tetragonal SrTe2 [I4/mcm] by DFT-PBEsol -> Voigt–Reuss–Hill shear modulus 21.17 GPa, Young's modulus E in the Hill approximation 53.30 GPa, single-crystal elastic constant C11 60.92 GPa, single-crystal elastic constant C12 40.29 GPa, single-crystal elastic constant C13 20.65 GPa, single-crystal elastic constant C33 53.03 GPa
tetragonal Pb3SSeTe [I4mm] by DFT-PBEsol -> calculated E_gap 0.29 eV
SnC [P63mc] by HSE06@PBE -> calculated E_gap 1.43 eV
monoclinic FeCo2Te4 [C2/m], P = 10 GPa by DFT-PBEsol -> calculated E_gap 0.00 eV
monoclinic Ta5NbN6 [Cm] by DFT-PBE -> mean atomic volume 11.6 A^3/atom
fluorite ZrO2, P = 2 GPa by DFT-PBE -> calculated E_gap 3.34 eV; vs measured: ZrO2 (cubic fluorite, Fm-3m) at ambient pressure: band gap 5.8 eV (indirect)
rhombohedral YIn2AlO6 [R3], uniaxial [0001] strain of +1.6% by MACE-MPA-0+D3(BJ) (machine-learned potential) -> E_strain 1.850 meV atom⁻¹, σ_uniaxial (tensile > 0) 3.050 GPa
hexagonal TiSiC2 [P63mc] by PET-OMAD-S (machine-learned potential) -> frequency of the lowest Γ-point optical mode (negative values denote imaginary frequencies) 100.0 cm-1
orthorhombic SiGeO4 [Cmmm] by HSE06@PBE -> calculated minimum direct band gap 4.800 eV
AuPbO2 [P63/mmc], +1.6% uniaxial strain along [0001] by PET-MAD-S 1.6 (machine-learned potential) -> E_strain 1.804 meV atom⁻¹, σ_uniaxial (tensile > 0) 2.059 GPa
LaLuO3 [Pnma] by HSE06@PBE (remark: doubtful) -> calculated E_gap 7.55 eV; vs measured: optical gap 5.6 eV (at an unstated temperature, on a single crystal)
Cs2AgSbF6 [Fm-3m] by vdW-DF -> mean atomic volume 21.3 A^3/atom
monoclinic CdZnS2 [Cm], uniaxial [001] strain of -0.5% by DFT-PBEsol -> mean atomic volume 21.7 A^3/atom
cubic TaMnRhAl [F-43m] by DFT-PBE -> Voigt–Reuss–Hill shear modulus 114.9 GPa, Young's modulus E in the Hill approximation 293.3 GPa, single-crystal elastic constant C11 372.0 GPa, single-crystal elastic constant C12 141.8 GPa, single-crystal elastic constant C44 114.7 GPa
trigonal TaNbC [P3m1], biaxial ε∥ = +1.5%, (10-10) plane by RPBE -> E_strain 8.804 meV atom⁻¹, avg. in-plane stress (+ = tension) 6.368 GPa
Sn3MgO4, atomically thin sheet, both in-plane lattice constants changed by -0.75% by DFT-PBEsol (remark: doubtful) -> E_vac − E_VBM 4.75 eV
trigonal PbZnSSe [P3m1] by PBE0@PBE (remark: doubtful: the step to a band edge, which was taken from another method's bands, may not hold here) -> calculated E_gap 1.06 eV
orthorhombic Pt3NiSi4 [Pmc21], biaxial ε∥ = +1.5%, (001) plane by DFT-PBEsol -> DOS within ~0.4 eV of EF 0.301 states/eV per atom
alpha-quartz SiO2 by SevenNet-0 (machine-learned potential) -> mean atomic volume 13.4 A^3/atom; vs measured: volume 12.56 Å³/atom (diffraction)
orthorhombic PtSi, P = 3 GPa by DFT-r2SCAN -> DOS within ~0.2 eV of EF 0.221 states/eV per atom
monoclinic La4Y2O9 [C2/m], biaxial ε∥ = +0.8%, (001) plane by PET-OMAD-S (machine-learned potential) (remark: doubtful: it relaxed to a cell whose proportions differ from the given one's by over 8%) -> mean atomic volume 15.5 A^3/atom
VOTe [Pmn21], on the lattice of TaOTe by DFT-PBEsol -> average nearest-neighbor distance 2.215 Å, mean distance d_avg of the 3 nearest atoms from the V site 2.011 Å
TiN, uniaxial [001] strain of +1% by MEAM (force field) -> mean atomic volume 9.6 A^3/atom; vs measured: unstrained TiN (Fm-3m): volume 9.49 Å³/atom (diffraction)
cubic K2SiF6 [Fm-3m] by rev-vdW-DF2 -> electron band mass 0.56 m_0